GGA-PBEsol gives W2Rh2C (space group R-3m) a theoretical band-gap energy of 0.0 eV. TPSS predicts that Pt$_2$CuAl (space group P4/mmm, #123) (+1.5% [110] uniaxial strain) has a theoretical band-gap energy of 0.0 eV. PW91 gives MoSTe (space group P$\bar{3}$m1, #164) ((0001) biaxial strain, ε = -3%) (remark: doubtful: the gap is so narrow that the bands may be crossed or inverted) a theoretical band-gap energy of 0.1 eV. HSE06@PBE predicts that Mg$_3$Al$_2$N$_4$ (space group C2/c, #15) ((010) biaxial strain, ε = -2.25%) has a theoretical band-gap energy of 4.2 eV. TPSS gives Zr$_2$HfCN$_2$ (space group P3m1, #156) a theoretical band-gap energy of 0.0 eV. GGA-PBE gives a two-dimensional structure of CoRhS$_2$Br$_2$ a theoretical band-gap energy of 0.0 eV. r²SCAN+D3(BJ) predicts that ordered SnS$_{1.25}$Se$_{0.75}$ (space group Cm, #8) (Cm ordering, 50% unlike pairs) has a theoretical band-gap energy of 1.1 eV. When SnS1.25Se0.75 (alloy, P-3m1) is measured, the optical gap is 1.71 eV (300 K, piezoreflectance). GGA-PBEsol gives MgIr$_6$Ga$_6$ (space group P6/mmm, #191) (P = 8 GPa) a theoretical band-gap energy of 0.0 eV. HSE06@PBE gives Li$_4$NCl (space group R$\bar{3}$m, #166) a theoretical band-gap energy of 2.9 eV. r²SCAN predicts that Pt$_2$BC$_2$ (space group I4/mmm, #139) has a theoretical band-gap energy of 0.0 eV. WC gives PtInSn (space group P4/mmm, #123) a theoretical band-gap energy of 0.0 eV. GGA-PBEsol predicts that HfTi$_2$NiSi$_4$ (space group Pm, #6) ((010) biaxial strain, ε = -1%) has a theoretical band-gap energy of 0.0 eV. PBE+D3 gives BiSbSeTe2 (space group C2/m) (-1.5% biaxial strain in the (100) plane) a theoretical band-gap energy of 0.2 eV. HSE06 gives Ca$_2$TiZrO$_6$ (space group P4/mmm, #123) (lattice fixed to that of Pb$_2$TiZrO$_6$) a theoretical band-gap energy of 3.8 eV. GGA-PBE predicts that lanthanum tantalate (LaTaO$_4$) (space group P$\bar{4}$m2, #115) has a theoretical band-gap energy of 2.1 eV. r²SCAN predicts that Fe$_7$Pd (space group Cmmm, #65) has a theoretical band-gap energy of 0.0 eV. HSEsol predicts that TiSn$_3$Te$_8$ (space group R$\bar{3}$m, #166) has a theoretical band-gap energy of 0.0 eV. HSE06@PBE gives PbZnTe2 (space group R3m) a theoretical band-gap energy of 0.7 eV. GGA-PBE predicts that SnSi7C8 (space group R3m) (-1.5% uniaxial strain along [0001]) has a theoretical band-gap energy of 0.3 eV. HSE06@PBE predicts that RuOS (space group Pmn2$_1$, #31) ((001) biaxial strain, ε = +1.6%) has a theoretical band-gap energy of 2.8 eV. HSE06@PBE predicts that SbAlO$_3$ (space group P4mm, #99) (P = 2 GPa) has a theoretical band-gap energy of 2.1 eV. RPBE gives ordered W$_{0.75}$Mo$_{0.25}$O$_3$ (space group P4/mmm, #123) (+2.4% (110) biaxial strain, out-of-plane dimension fixed) (remark: doubtful: the gap is so narrow that the bands may be crossed or inverted) a theoretical band-gap energy of 0.1 eV. GW (G0W0@PBE) gives In$_3$P$_2$As (space group Imm2, #44) a theoretical band-gap energy of 0.8 eV. GGA-PBE gives ZnBi$_2$O$_6$ (space group Pmn2$_1$, #31) (+2.4% [010] uniaxial strain, lateral dimensions fixed) a theoretical band-gap energy of 0.0 eV. Experimentally, ZnBi2O6 (P42/mnm) has a band gap of 1.8 eV (approximate, n-type conducting). GGA-PBEsol gives AgLaO$_2$ (space group R$\bar{3}$m, #166) a theoretical band-gap energy of 1.7 eV. PBE0@PBE gives GeSi$_5$ (space group I$\bar{4}$m2, #119) (P = 1 GPa) a theoretical band-gap energy of 1.7 eV. r²SCAN predicts that Ta$_3$Mo$_2$CrN$_6$ (space group C2/m, #12) ((001) biaxial strain, ε = -0.75%) has a theoretical band-gap energy of 0.0 eV. HSE06@PBE gives ReAg$_2$Cl$_6$ (space group R$\bar{3}$, #148) ((0001) biaxial strain, ε = -0.8%) a theoretical band-gap energy of 2.3 eV. GGA-PBEsol gives δ3-molybdenum mononitride (-3% [0001] uniaxial strain) a theoretical band-gap energy of 0.0 eV. When unstrained MoN (P63mc) is measured, the band gap is 0 eV (a metal, no gap). HSE06@PBE gives 3R-MoSSe (space group R3m) (+2% uniaxial strain along [11-20]) a theoretical band-gap energy of 1.1 eV. When MoSSe (Janus 1H monolayer, P3m1) is measured, the optical gap is 1.75 eV (monolayer, 77 K, photoluminescence). mBJ gives ordered Ge$_{0.5}$Sn$_{0.5}$O (space group P4mm, #99) a theoretical band-gap energy of 1.0 eV. HSEsol gives GaAlN2 (space group C2/m) (on the lattice of ScAlN2) a theoretical band-gap energy of 2.1 eV.